DFT results

formula, symmetry, case, method, remark, result, experimental value
MgGePBi, R3m, -, PBE+SOC, doubtful, DOS near E_F (about ±0.2 eV) 0.377 states/eV per atom, -
LiBiO2, I4_1/amd, -, SevenNet-0+D3(BJ) (machine-learned potential), -, V/N 13.0 A^3/atom, LiBiO2 (Ibam): volume 14.51 Å³/atom (diffraction)
BaSrIrO4, I4mm, -, DFT-LDA, doubtful, magnetic moment per atom 0.00 μB/atom, -
GaAlPSb, P3m1, (0001)-plane biaxial strain: +1%, PBE+D3(BJ), -, V/N 24.9 A^3/atom, -
Zn2GaAl3O8, Cm, -, mBJ, -, calculated lowest direct band-gap energy E_dir 3.757 eV, -
CdZn5STe5, P3m1, -, r2SCAN meta-GGA, -, V/N 28.1 A^3/atom, -
Li2MnCr3O8, P63mc, -, DFT (PBE), -, highest spin magnetic moment among all atomic sites 3.141 μ_B, -
TaWCo6, P-6m2, -1.2% uniaxial strain parallel to [11-20], DFT (PBEsol), -, DOS near E_F (about ±0.2 eV) 0.950 states/eV per atom; strain energy 2.253 meV atom⁻¹; uniaxial stress (tension positive) -5.103 GPa, -
lonsdaleite Si, -, +0.8% uniaxial strain parallel to [0001], GFN1-xTB (tight binding), doubtful, electron effective mass 0.55 mₑ, unstrained Si (Fd-3m): electron mass 0.26 mₑ (a conductivity mass)
Li2TaOsSe6, R3, -, DFT-LDA, -, DOS at E_F 0.727 states/eV per atom, -
Al3PAs2, P3m1, -, MACE-MPA-0 (machine-learned potential), -, bulk modulus B 88 GPa, -
CsCl-type NiZr, -, -, r2SCAN meta-GGA, -, V/N 16.3 A^3/atom, NiZr (Cmcm): volume 16.65 Å³/atom (diffraction)
Ta4Nb4SiCN4, C222, (001)-plane biaxial strain: -4.5%, DFT (PBEsol), -, DOS near E_F (about ±0.4 eV) 0.391 states/eV per atom; strain energy 89.36 meV atom⁻¹; direction-averaged in-plane stress σ_ip (positive for tension) -26.68 GPa, -
AuSbTe2, R3m, (11-20)-plane biaxial strain: -3%, DFT (PBE), -, DOS near E_F (about ±0.2 eV) 0.576 states/eV per atom; direction-averaged in-plane stress σ_ip (positive for tension) -2.572 GPa, -
FeCo3, Pm-3m, -, EAM (force field), -, shear modulus (VRH average) 50.41 GPa; E_VRH 136.9 GPa; single-crystal elastic constant C11 184.7 GPa; single-crystal elastic constant C12 149.0 GPa; single-crystal elastic constant C44 97.75 GPa; Poisson's ratio (Voigt–Reuss–Hill average) 0.358, -
TiMoN2, P-6m2, -, PET-MAD-S 1.6 (machine-learned potential), -, enthalpy of formation -1.14 eV per atom, -
PbZrO3, Amm2, +0.8% biaxial strain in the (001) plane, LAK, -, electron effective mass 0.37 mₑ, -
OsFe3B8, Amm2, on the lattice of OsRu3B8, rev-vdW-DF2, -, DOS near E_F (about ±0.4 eV) 0.377 states/eV per atom, -
In3PAs2, P3m1, -, rSCAN, -, hole conductivity effective mass (directional harmonic mean) 0.062 mₑ, -
BaCdF4, R-3m, -, DFT (PBEsol), -, lowest ω_opt(Γ) (< 0 if imaginary) 56.69 1/cm, -
Fe4Co3Ni, Im-3m, -, MEAM (force field), -, V/N 11.6 A^3/atom, -
Hf2SnO6, Immm, -, HSE06 hybrid DFT, -, calculated VBM–CBM gap 3.59 eV, -
In3GaO6, R3, -, HSE06@PBE, -, calculated VBM–CBM gap 2.59 eV, -
Fe2CoNi, P2/m, -, r2SCAN meta-GGA, -, calculated VBM–CBM gap 0.00 eV, -
SnC, P6_3mc, starting from the P63mc structure, r2SCAN+rVV10, -, enthalpy of formation 0.67 eV per atom, -
CsAgO, I4/mmm, starting from the I4/mmm structure, MACE-MPA-0 (machine-learned potential), -, enthalpy of formation -0.87 eV per atom, -
Ti2N2FBr, Pmm2, -, PBEsol+U, -, hole conductivity effective mass (directional harmonic mean) 0.355 mₑ, -
rock-salt HfN, Fm-3m, +2.25% biaxial strain in the (001) plane, r2SCAN meta-GGA, -, lowest ω_opt(Γ) (< 0 if imaginary) 434.1 1/cm, -
VP2O7, P21/c, -2.4% biaxial strain in the (001) plane, DFT (PBEsol), -, lattice constant a 8.466 angstrom; unit-cell parameter b 5.010 angstrom; c 13.15 angstrom; density 2.970 g/cm³; average nearest-neighbor distance 1.562 angstrom; d_min(O–first shell) 1.511 angstrom, -
KLaHf2O6, P4/mmm, -, PBEsol+D3(BJ)-ATM, -, electron effective mass 0.58 mₑ, -
GaBi, F-43m, lattice fixed to that of GaSb, DFT-LDA, -, shear modulus (VRH average) 23.14 GPa; E_VRH 62.70 GPa; single-crystal elastic constant C11 91.93 GPa; single-crystal elastic constant C12 61.84 GPa; single-crystal elastic constant C44 30.89 GPa; Poisson's ratio (Voigt–Reuss–Hill average) 0.355, -
TiFeCl6, -, atomically thin sheet, DFT (PBEsol), doubtful: a reported test of magnetic order or of stability may not show what is said of it, magnetic moment per atom 0.50 μB/atom, -